Ge2VSbTe5 (P3m1) by rev-vdW-DF2 → volume 27.8 A^3/atom
rhombohedral Al7P6As (R3m) by GFN1-xTB (tight binding) → volume 21.5 A^3/atom
monoclinic InGaN2 (Cm), [100] axis strained uniaxially by +3% by PBE → volume 14.0 A^3/atom
orthorhombic Zr3NbTi4Si8 (Pmm2), +2.4% (010) biaxial strain by PET-MAD-S 1.6 (machine-learned potential) → volume 16.7 A^3/atom
T-YNbO4, at 5 gigapascals by r²SCAN → volume 12.0 A^3/atom [observed: YNbO4 (C2/c) at ambient pressure: volume = 12.22 Å³/atom (diffraction)]
cubic Ni2GaAl (Fm-3m) by LDA → volume 11.5 A^3/atom
tetragonal KScHf2O6 (P4/mmm) by PBE → volume 13.6 A^3/atom
cubic NaSbF6 (Fm-3m) by AM05 → volume 18.7 A^3/atom [observed: volume = 17.13 Å³/atom (diffraction)]
wurtzite HgSe by Stillinger-Weber (force field) → volume 28.1 A^3/atom [observed: HgSe (F-43m): volume = 28.07 Å³/atom (diffraction)]
Mg2CdZnS4 (Pm) by PET-OMat-S (machine-learned potential) → volume 23.1 A^3/atom
ZrTiSiGe (Pm), +1.5% biaxial strain in the (001) plane by PBEsol → volume 16.8 A^3/atom
ScGa2AlSe6 (R3) by PBE → volume 22.8 A^3/atom
tetragonal EuAu3Si (P4/nmm) by PBE+U → volume 21.7 A^3/atom
tetragonal Sc3In2N5 (I4/mmm), [001] axis strained uniaxially by +2.25% by SevenNet-0 (machine-learned potential) → volume 12.2 A^3/atom
rhombohedral FeCo (R-3m) by MACE-MPA-0 (machine-learned potential) → volume 11.6 A^3/atom [observed: FeCo (Pm-3m): volume = 11.66 Å³/atom (diffraction)]
HgZnSSe (R3m), -3.6% uniaxial strain along [0001] by Stillinger-Weber (force field) → volume 23.4 A^3/atom
rhombohedral MgGeN2 (R3m), at 5 gigapascals by PBEsol+D3(BJ) → volume 11.6 A^3/atom
orthorhombic Co3Cu4Al5 (Cmm2) by PET-OMat-S (machine-learned potential) → volume 13.2 A^3/atom
trigonal MoReSn2S8 (P3m1), -1.5% (0001) biaxial strain by PBE+D3(BJ) → volume 19.1 A^3/atom
trigonal RhCo (P-3m1) by SevenNet-0 (machine-learned potential) → volume 12.7 A^3/atom
cubic SrB6 (Pm-3m) by r²SCAN → volume 10.5 A^3/atom
trigonal MgGe2HfO5 (P3m1) by rVV10 → volume 15.3 A^3/atom
PbBe2Ge2 (P4/nmm) by PET-OMAD-S (machine-learned potential) → volume 16.7 A^3/atom
LiMnO2 (R3m) by MACE-MPA-0 (machine-learned potential) (remark: not the ground state) → volume 10.0 A^3/atom [observed: LiMnO2 (Pmmn): volume = 9.23 Å³/atom (diffraction)]
HfTi2N3 (C2/m) by PET-OMat-S (machine-learned potential) → volume 10.4 A^3/atom
CsBaSb4 (Pm), -0.5% biaxial strain in the (100) plane by PET-OMat-S (machine-learned potential) → volume 41.2 A^3/atom
rhombohedral Hf2Zr3O10 (R-3m), +3% (11-20) biaxial strain by PBE → volume 11.4 A^3/atom
LuNiAl4 (Cmcm) by PBE → volume 16.9 A^3/atom
tetragonal Sr2ZrPbO6 (P4mm) by SevenNet-0 (machine-learned potential) → volume 15.4 A^3/atom
BaPbSn2O6 (I-42m), -3% biaxial strain in the (001) plane by SevenNet-0 (machine-learned potential) → volume 13.9 A^3/atom
delafossite CuAlO2 (R-3m) by r²SCAN → volume 9.9 A^3/atom [observed: volume = 10.04 Å³/atom (diffraction)]
LaNbO4 (Cmmm) by MACE-MPA-0 (machine-learned potential) → volume 15.2 A^3/atom [observed: LaNbO4 (C2/c): volume = 13.85 Å³/atom (diffraction)]